formula; symmetry; case; observed; functional; remark; electron affinity χ [eV]
CdS (cadmium(II) sulfide); -; slab model of the (11-20) surface, approximately 8 Å thick; -; GGA-PBE; -; 4.28
(0 0 1)-oriented orthorhombic silver(I) sulfate surface; Fddd; d_slab = 9.2 Å; -; GGA-PBE; -; 4.92
(0001)-oriented hexagonal sodium bismuthide surface; P63/mmc; d_slab = 19.3 Å; -; MS2; -; 2.70
(1 1 0)-oriented zinc-blende magnesium telluride surface; -; d_slab = 20.7 Å; -; PBE+D3; -; 2.97
ZnS (zinc(II) sulfide); -; slab model of the (10-10) surface, approximately 10 Å thick; -; GGA-PBE; -; 3.76
(11-20)-oriented 3R-silver gallium oxide surface; -; d_slab = 7.5 Å; -; LDA; -; 4.99
Hf2Zr2Se3S5; -; ultrathin sheet; -; HSE; -; 5.01
(10-10)-oriented wurtzite aluminum nitride surface; -; d_slab = 10.8 Å; AlN (wurtzite, P63mc): electron affinity = 1.9 eV (298 K); GGA-PBEsol; -; 3.07
(11-20)-oriented Al2CTe surface; R3m; d_slab = 5.4 Å; -; WC; -; 4.16
SnSSe; Cm; ultrathin sheet, thickness 1 layer; -; r2SCAN+D3(BJ); doubtful; 5.23
(11-20)-oriented InGaAsSb surface; P3m1; d_slab = 4.3 Å; -; GGA-PBEsol; -; 3.69
zinc-blende GaP; F-43m; (110) surface, 9.7 Å film; electron affinity = 3.74 eV ((110) face, photoemission ionisation energy less the band gap); GGA-PBEsol; -; 4.46
In2TeSe; Cm; ultrathin sheet, 2-layer; -; PBE+D3(BJ); doubtful; 4.29
BaSnS2; -; slab model of the (010) surface, approximately 12 Å thick; -; GGA-PBE; -; 1.92
MgPb4SnS6; P2/m; (110) surface, 7.2 Å film; -; HSE; -; 3.46
WSSe; P-3m1; ultrathin sheet, 2-layer; -; LDA; -; 3.39
GeBr2; -; sheet; -; GGA-PBEsol; -; 4.15
(11-20)-oriented MgZnNF surface; P-6m2; d_slab = 7.0 Å; -; PBEsol+D3; -; 3.16
Sb2Se3 (antimony(III) selenide); Pnma; ultrathin sheet, thickness 1 layer; Sb2Se3 (Pnma): electron affinity = 4.15 eV; HSE; -; 4.21
PtS (platinum monosulfide); P42/mmc; (1 0 1) slab, d_slab = 18.3 Å; -; GGA-PBE; -; 5.08
LiBiCl2Br2; Cmmm; ultrathin sheet, 5-layer; -; PBE+D3(BJ); -; 4.16
Hf2TiSe6; R-3; ultrathin sheet, thickness 1 layer; -; r²SCAN; -; 5.25
(1 0 0)-oriented Ti3Pt3Ge2Si surface; I-4m2; d_slab = 8.4 Å; -; GGA-PBEsol; -; 4.27
(10-10)-oriented Sc2InN3 surface; P-3m1; d_slab = 8.4 Å; -; GGA-PBEsol; -; 3.47
(11-20)-oriented GaAlNP surface; R3m; d_slab = 7.1 Å; -; GGA-PBE; -; 4.43
(1 1 0)-oriented cubic boron phosphide surface; -; d_slab = 6.4 Å; -; HSE06@PBE; -; 4.78
Sb4Se3Te3; C2/m; ultrathin sheet, 2-layer; -; PBE+D3(BJ); -; 4.57
FeCl3 (iron(III) chloride); -; ultrathin sheet; -; GGA-PBE; not the ground state; 6.78
(10-10)-oriented wurtzite cuprous chloride surface; P63mc; d_slab = 16.6 Å; -; GGA-PBE; -; 4.24
Ga3Al2NP4; R3m; (11-20) surface, 3.7 Å film; -; GGA-PBEsol; -; 3.65
(11-20)-oriented ZrSiC2 surface; P63mc; d_slab = 6.6 Å; -; GGA-PBEsol; -; 2.86
SnGeSi; P3m1; (11-20) surface, 4.2 Å film, hydrogen-capped; -; optB86b-vdW; -; 3.19